Formula, Space group, Case, observed, Functional, Remark, Result
Pd2Pt2GeSi3, "Pm, No. 6", -, -, GGA-PBE, -, shortest center-to-vertex distance in the Si coordination polyhedron 2.413 Å; d_max from Si to its first coordination shell 2.910 Å
Al4CuPt, "P4/mmm, No. 123", pressure: 2.5 GPa, -, GGA-PBEsol, -, unit-cell edge length a 4.156 Å; unit cell dimension c 5.694 Å; crystal density 6.190 g/cm³; average nearest-neighbor distance 2.506 Å; average distance from the Pt site to its 10 nearest neighbors 2.600 Å
CoCuRh4O8, F-43m, -0.75% uniaxial strain along [001], -, GGA-PBEsol, -, crystal density 7.305 g/cm³; average nearest-neighbor distance 1.982 Å; shortest center-to-vertex distance in the Co coordination polyhedron 1.939 Å; d_max from Co to its first coordination shell 1.939 Å; average lateral strain 0.307 %
GaInS2, "R3m, No. 160", -, -, optB88-vdW, -, bulk modulus 30 GPa
W2MgCdO8, "P2, No. 3", -, -, SevenNet-l3i5 (machine-learned potential), -, G_VRH 48.26 GPa; Young's modulus E in the Hill approximation 128.0 GPa; ν (Hill average) 0.326; longitudinal acoustic velocity (polycrystalline average) 5.138 km/s; aggregate shear-wave velocity VS 2.612 km/s; θD^el 376.8 K
Zn3Mn, "Pm-3m, No. 221", -, -, SevenNet-l3i5 (machine-learned potential), not the ground state, ΔEf -0.04 eV per atom
In3Sc4N7, "R-3m, No. 166", "R-3m ordered phase, 29% dissimilar pairs", -, PET-MAD-S 1.6 (machine-learned potential), -, ΔEf -1.24 eV per atom
Sc3Y3AlN7, Cm, -, -, r²SCAN, -, average distance from the Y site to its 6 nearest neighbors 2.384 Å
InCuNi2, "Amm2, No. 38", -, -, PET-OMat-S (machine-learned potential), -, bulk modulus 141 GPa
ZnHgSe2, "P3m1, No. 156", "P3m1 ordered phase, 12% dissimilar pairs", -, GGA-PBE, -, ΔEf -0.42 eV per atom
AlSb, "P4/mmm, No. 123", -, AlSb (F-43m): highest zone-centre phonon = 319 cm⁻¹ (infrared reststrahlen reflectivity), GGA-PBEsol, without LO-TO splitting, highest phonon wavenumber at q = 0 (without LO–TO splitting) 172 1/cm
BiSbSe3, "R3m, No. 160", "ε_[11-20] = -0.5%, uniaxial", -, DFT-LDA, -, volume 26.4 Å³ per atom
AlFeBi2O6, "R3, No. 146", -, -, PET-OMat-S (machine-learned potential), not the ground state, elastic stiffness coefficient c44 48.06 GPa
rh-In2O3, -, "biaxial ε∥ = +1%, (0001) plane", "unstrained In2O3 (corundum (α), R-3c): optical gap = 3.7 eV", HSE06@PBE, -, calculated band gap Eg 2.27 eV
Zr3Sr2BaO9, "P4/mmm, No. 123", -, -, GGA-PBEsol, -, calculated smallest direct gap 3.487 eV
Sn3N4, "I-43d, No. 220", -, "Sn3N4 (Fd-3m): nanoindentation hardness = 13 GPa (polycrystal, load 0.003 N, nanoindentation); Sn3N4 (γ, spinel, Fd-3m): shear modulus = 64 GPa (nanoindentation)", SevenNet-l3i5 (machine-learned potential), -, "G_VRH 44.97 GPa; Young's modulus E in the Hill approximation 116.0 GPa; E − E(Fd-3m) 127.6 meV per atom; ν (Hill average) 0.290; hardness (Vickers, empirical estimate) 6.791 GPa; longitudinal acoustic velocity (polycrystalline average) 4.936 km/s"
Ge3Si, "R3m, No. 160", "biaxial ε∥ = -0.75%, (0001) plane", -, GFN1-xTB (tight binding), -, volume 23.5 Å³ per atom
PtSn2, P31m, on the lattice of PtBi2, -, GGA-PBE, -, average nearest-neighbor distance 2.767 Å; average distance from the Sn site to its 3 nearest neighbors 2.789 Å
Cu2NiRu, "Cm, No. 8", "biaxial ε∥ = +1%, (100) plane", -, GGA-PBE, -, volume 12.4 Å³ per atom
α-Ga2O3, -, pressure: 6 GPa, "Ga2O3 (α (corundum), R-3c) at ambient pressure: smallest direct gap = 5.3 eV", HSE06@PBE, -, calculated smallest direct gap 4.567 eV
Mg2Li, "P-62m, No. 189", -, -, WC, -, D(E) averaged from about 0.2 eV below to about 0.2 eV above EF 0.418 states/eV per atom
Cd2SeTe, P3m1, -, -, PET-OMat-S (machine-learned potential), -, bulk modulus 39 GPa
AlFeLi2O4, "Pc, No. 7", -, -, r²SCAN, -, magnetic moment 0.62 μB per atom
rock-salt TiC, Fm-3m, -, -, WC, -, D(E) averaged from about 0.2 eV below to about 0.2 eV above EF 0.149 states/eV per atom
HfSi5N8, "R-3m, No. 166", -, -, GGA-PBEsol, -, directional harmonic mean hole mass ⟨1/mh*⟩⁻¹ 0.607 m₀
WMoGe2Si2, Amm2, -, -, GGA-PBE, -, volume 14.5 Å³ per atom
Ta5Si3, "P63/mcm, No. 193", cell parameters taken from V5Si3, -, GGA-PBEsol, -, D(E) averaged from about 0.4 eV below to about 0.4 eV above EF 0.536 states/eV per atom
Li2NaKSe2, "P4mm, No. 99", "+2% (001) biaxial strain, out-of-plane dimension fixed", -, GGA-PBE, -, static relative permittivity 14.5
trigonal Se, P3221, -, "shear modulus = 9 GPa, Young's modulus = 24 GPa, Poisson's ratio = 0.27 (trigonal, isotropic value calculated from elastic data)", PBE+D3(BJ), -, G_VRH 19.53 GPa; Young's modulus E in the Hill approximation 47.55 GPa; ν (Hill average) 0.217
NiPdPtFe, "P2/m, No. 10", "ε_[100] = +1.5%, uniaxial", -, PET-OMat-S (machine-learned potential), -, volume 13.2 Å³ per atom
CdK4As2, "R-3m, No. 166", -, -, GGA-PBEsol, -, effective mass of electrons 0.23 m₀
Al4P3As, "Amm2, No. 38", -, -, PET-OMat-S (machine-learned potential), -, G_VRH 44.67 GPa; Young's modulus E in the Hill approximation 112.7 GPa